We ran r²SCAN on the (0001) face of Au$_{2}$HgIn$_{2}$Sn [R3m] and found that its surface formation energy is 0.5 J/m2. We ran r²SCAN on Y$_{5}$ZrN$_{6}$ [C2/m] and found that its K$_{0}$ is 184 GPa. When the (201) face of BiPtTe [P2$_{1}$3] is calculated with r2SCAN+rVV10, the surface formation energy is 0.8 J/m2. We ran r²SCAN on BaB4O7 [Pnma] and found that its mean atomic volume is 9 A^3/atom. When Sc$_{3}$CoGe$_{3}$ [C2/m] is calculated with Meep, on r2SCAN, the extinction ratio of the wire-grid polariser at a wavelength of 365 nm is 28.6 dB and the WGP transmittance at 365 nm is 65 %. When matlockite-type samarium oxychloride is calculated with HSE (remark: 4f levels left out), the computed energy gap is 6.2 eV. As measured, it has an optical gap of 4.74 eV (tetragonal layered, DyOCl-type, powder, diffuse reflectance spectroscopy). We ran r²SCAN on Sr$_{2}$CuGeSi$_{2}$ [Fmmm] and found that its elastic shear modulus is 51 GPa and its Young's modulus is 122 GPa. We ran isotropic Eliashberg theory in r2SCAN on rock-salt ScS [Fm-3m] (spin-orbit: if heavy) and found that its superconducting T$_{c}$ within the isotropic approximation to Eliashberg theory is 8.2 K. In experiments on it, the superconducting temperature is 4.8 K (by specific heat, on a polycrystal). When LaY2Te4 [Cmcm] is calculated with r2SCAN+rVV10, the net spin moment is 0.0 μB per atom. We ran G0W0@r2SCAN on ordered VW$_{0.5}$Mo$_{0.5}$ [Fm-3m] and found that its τ$_{e}$ at 2 eV (G₀W₀) is 12.2 fs, its mean free path for inelastic scattering of 2 eV electrons at the G0W0 level is 6.2 nm, its mean free path for inelastic scattering of 5 eV electrons at the G0W0 level is 0.9 nm, its τ$_{h}$ at 2 eV (G₀W₀) is 4.4 fs and its hole λ$_{inel}$ (2 eV, G₀W₀) is 1.6 nm. When Y$_{4}$ZrRh$_{5}$ [P4/mmm] is calculated with r²SCAN, the CIELAB a* − b* is -5.0. When Ca2N [R-3m] is calculated with phonons alone in r2SCAN, at 300 K, the r2SCAN electron mean free path at 300 K, including any spin-orbit correction is 34.3 nm and the resistivity due to phonon scattering at 300 K, calculated with the r2SCAN functional and any correction for spin-orbit interaction is 9.77 μΩ-cm.